First-principles data

1. fluorite-type NiSi2: PBEsol (remark: without LO-TO splitting) maximum zone-center phonon frequency (no LO-TO splitting) 330 cm-1
2. trigonal ZnSiCS (space group #156): PBEsol (remark: without LO-TO splitting) maximum zone-center phonon frequency (no LO-TO splitting) 685 cm-1
3. orthorhombic AlGa2N3 (space group #36), +1.2% [010] uniaxial strain: PBEsol (remark: without LO-TO splitting) maximum zone-center phonon frequency (no LO-TO splitting) 698 cm-1
4. rhombohedral CdInAlO4 (space group #160): PBEsol (remark: without LO-TO splitting) maximum zone-center phonon frequency (no LO-TO splitting) 672 cm-1
5. BeS3 (space group P-421m): PBEsol (remark: without LO-TO splitting) maximum zone-center phonon frequency (no LO-TO splitting) 470 cm-1
6. tetragonal YAlN2 (space group #115): PET-MAD-S 1.6 (machine-learned potential) (remark: without LO-TO splitting) maximum zone-center phonon frequency (no LO-TO splitting) 614 cm-1
7. monoclinic Al5BP6 (space group #8): PET-OMat-S (machine-learned potential) (remark: without LO-TO splitting) maximum zone-center phonon frequency (no LO-TO splitting) 603 cm-1
8. BiAsSeTe2 (space group R3m): PET-OMat-S+D3(BJ) (machine-learned potential) (remark: without LO-TO splitting) maximum zone-center phonon frequency (no LO-TO splitting) 207 cm-1
9. tetragonal GaBP2 (space group #115): MACE-MPA-0 (machine-learned potential) (remark: without LO-TO splitting) maximum zone-center phonon frequency (no LO-TO splitting) 493 cm-1
10. trigonal MgHg2S3 (space group #156): SevenNet-l3i5 (machine-learned potential) (remark: without LO-TO splitting) maximum zone-center phonon frequency (no LO-TO splitting) 325 cm-1
11. double perovskite Ba2ZnMoO6: r2SCAN (remark: without LO-TO splitting) maximum zone-center phonon frequency (no LO-TO splitting) 780 cm-1 [experiment: highest zone-centre phonon = 785 cm⁻¹ (powder, Raman)]
12. trigonal Al2O3 (space group #164): MACE-MPA-0 (machine-learned potential) (remark: without LO-TO splitting) maximum zone-center phonon frequency (no LO-TO splitting) 696 cm-1 [experiment: Al2O3 (corundum, R-3c): highest zone-centre phonon = 751 cm⁻¹ (ceramic, Raman backscattering)]
13. zinc-blende AlP (space group #216): PBEsol (remark: without LO-TO splitting) maximum zone-center phonon frequency (no LO-TO splitting) 436 cm-1 [experiment: zone-centre TO phonon = 439 cm⁻¹ (sphalerite, 298 K)]
14. zinc-blende Si0.5Ge0.5, under biaxial strain of +0.8% in the (110) plane: PET-MAD-S 1.6 (machine-learned potential) (remark: without LO-TO splitting) maximum zone-center phonon frequency (no LO-TO splitting) 408 cm-1 [experiment: Si0.5Ge0.5 (diamond-type random alloy, Fd-3m): highest zone-centre phonon = 490 cm⁻¹ (film, 300 K, Raman scattering)]
15. monoclinic Sn7Si5 (space group #5): PET-MAD-S 1.6 (machine-learned potential) (remark: without LO-TO splitting) maximum zone-center phonon frequency (no LO-TO splitting) 423 cm-1
16. zinc-blende GaAs (space group F-43m), +3% uniaxial strain along [110]: MACE-MPA-0 (machine-learned potential) (remark: without LO-TO splitting) maximum zone-center phonon frequency (no LO-TO splitting) 245 cm-1 [experiment: unstrained GaAs (F-43m): highest zone-centre phonon = 269 cm⁻¹ (far-infrared ellipsometry)]